Computed values

NbTaS6 (space group P-1) was studied in evGW0, where its theoretical band gap equals 0.88 eV.
Within DD-r²SCANH with spin-orbit coupling, NbCu3TeSe3 (space group R3m) is found to have a theoretical band gap of 2.00 eV.
ZrLi2F6 (space group P42/mnm) was studied in r²SCAN, where its theoretical band gap equals 7.30 eV.
SmBiAs2O8 (space group I-4) was studied in HSE (remark: 4f levels left out), where its theoretical band gap equals 5.19 eV.
Within HSE, TlC2N2 (space group I41/a) is found to have a theoretical band gap of 6.12 eV.
YOBr3 (space group P21) was studied in HSE, where its theoretical band gap equals 2.87 eV.
TiO(SeO4) (space group Pnma) was studied in HSE, where its theoretical band gap equals 5.06 eV.
LaY (space group R-3m) was studied in r²SCAN, where its theoretical band gap equals 0.00 eV. Experiment gives LaY (phase not stated) a band gap of 0 eV (a metal, no gap).
Pb2OF2 (space group Ibam) was studied in HSE, where its theoretical band gap equals 3.82 eV.
Ca3NH3 (space group Pm-3m) was studied in r²SCAN, where its theoretical band gap equals 1.30 eV.
BeHgS2 (space group I-42d) was studied in HSE, where its theoretical band gap equals 2.49 eV.
Within HSE, FeTlS2 (space group C2/m) is found to have a theoretical band gap of 2.18 eV.
Within HSE, CdLi4N2 (space group R3m) is found to have a theoretical band gap of 1.75 eV.
Within G0W0 with spin-orbit coupling, KSnAs (space group P63mc) is found to have a theoretical band gap of 1.38 eV. When it is measured, the optical gap is 0.65 eV (from a Tauc plot for an indirect gap, at an unstated temperature, by diffuse reflectance).
Within an optimally tuned hybrid with spin-orbit coupling, GaZnSbTe (space group R3m) is found to have a theoretical band gap of 1.08 eV.
LaRa2SbO6 (space group Fm-3m) was studied in r²SCAN, where its theoretical band gap equals 4.62 eV.
Cd2CuI5 (space group Cmcm) was studied in HSE, where its theoretical band gap equals 2.32 eV.
KLuZn2Ge2 (space group P-3m1) was studied in r²SCAN, where its theoretical band gap equals 0.00 eV.
PbLiF3 (space group P4mm) was studied in HSE, where its theoretical band gap equals 5.19 eV.
Within HSE, SiNCl (space group Pca21) is found to have a theoretical band gap of 7.00 eV.
PbICl3 (space group C2/m) was studied in DD-RSH-CAM with spin-orbit coupling, where its theoretical band gap equals 3.21 eV.
HgTl2I4 (space group I-4) was studied in GGA-PBE, where its theoretical band gap equals 1.93 eV.
PtMoLi4Si2 (space group P-4m2) was studied in r²SCAN, where its theoretical band gap equals 0.00 eV.
cubic AlAs was studied in DD-r²SCANH with spin-orbit coupling, where its theoretical band gap equals 2.26 eV. In experiments on it, the band gap is 2.16 eV (298 K).
pyrite-type PdAs2 was studied in HSE, where its theoretical band gap equals 0.00 eV.
Within r²SCAN, Zr2HfN3 (space group Immm) is found to have a theoretical band gap of 0.00 eV.
LuPO4 (space group Cmcm) was studied in HSE, where its theoretical band gap equals 7.68 eV. As measured, LuPO4 (I41/amd) has an optical gap of 8.6 eV (host exciton creation energy).
K2TlAsS3 (space group P213) was studied in G0W0 with spin-orbit coupling, where its theoretical band gap equals 3.60 eV.
CaNaBO3 (space group C2/c) was studied in r²SCAN, where its theoretical band gap equals 3.89 eV.
Within r²SCAN, PbCaBa2F8 (space group P4/mmm) is found to have a theoretical band gap of 4.94 eV.
Sn2MgSrO6 (space group P-31m) was studied in HSE, where its theoretical band gap equals 4.88 eV.
Within r²SCAN, NaAlF4 (space group R-3m) is found to have a theoretical band gap of 7.33 eV.